Simulation summary

baddeleyite-type hafnia
functional: HSE06 hybrid DFT
calculated lowest direct bandgap: 5.763 eV
experimental value: smallest direct gap = 5.61 eV (monoclinic, powder, 300 K, diffuse reflectance)

rutile-type silica(100) surface, 16.9 Å thick
functional: SCAN
calculated lowest direct bandgap: 5.267 eV
experimental value: bulk SiO2 (P42/mnm): optical gap = 8.75 eV (single crystal, 290 K, optical absorption threshold)

SnGe2SeTe2 (Cm), (010) surface, 10.4 Å film
functional: PW91
calculated lowest direct bandgap: 0.614 eV

cubic gallium arsenide(110) surface, 8.0 Å thick
functional: HSEsol
calculated lowest direct bandgap: 1.992 eV
experimental value: bulk GaAs (F-43m): band gap = 1.4 eV (300 K)

YInScAlN4 (#8)
functional: GGA-PBE
calculated lowest direct bandgap: 1.948 eV

SnBiSbTe4 (R3m), sheet, 1 layer
functional: HSE03
calculated lowest direct bandgap: 1.013 eV

wurtzite aluminum phosphide
functional: GGA-PBE
calculated lowest direct bandgap: 2.334 eV
experimental value: AlP (zincblende, F-43m): smallest direct gap = 3.62 eV (300 K, excitonic gap, photoluminescence)

6H-zinc sulphide(10-10) surface (#186), 11.1 Å thick
functional: DFT-LDA
calculated lowest direct bandgap: 0.819 eV
experimental value: bulk ZnS (6H, P63mc): band gap = 3.84 eV

titanium dioxide, (101)-cut slab, with a thickness of about 10 Å
functional: GGA-PBEsol
calculated lowest direct bandgap: 2.094 eV

hexagonal yttria(11-20) surface (#164), 5.5 Å thick
functional: HSE06@PBE
calculated lowest direct bandgap: 3.755 eV
experimental value: bulk Y2O3 (Ia-3): optical gap = 5.61 eV (polycrystal, Tauc analysis of the UV absorption edge)

MoTe4Br (P-1), sheet, 1 layer
functional: HSE06@PBE
calculated lowest direct bandgap: 1.621 eV

antifluorite Na2S (Fm-3m), (111) surface, 11.3 Å film
functional: GGA-PBE
calculated lowest direct bandgap: 2.425 eV

ordered Ge0.75Si0.25(11-20) surface (#160), d_slab = 12.0 Å, hydrogen termination
functional: GGA-PBEsol
calculated lowest direct bandgap: 0.975 eV

ordered Hf0.5Zr0.5S2 (#12), freestanding sheet, 2-layer stack
functional: rev-vdW-DF2
calculated lowest direct bandgap: 1.051 eV

CuPt-ordered AlGaAs2 (R3m), (11-20) surface, 12.2 Å film
functional: WC
calculated lowest direct bandgap: 1.188 eV

BPC2(110) surface (#17), 14.3 Å thick
functional: HSE06@PBE
calculated lowest direct bandgap: 0.908 eV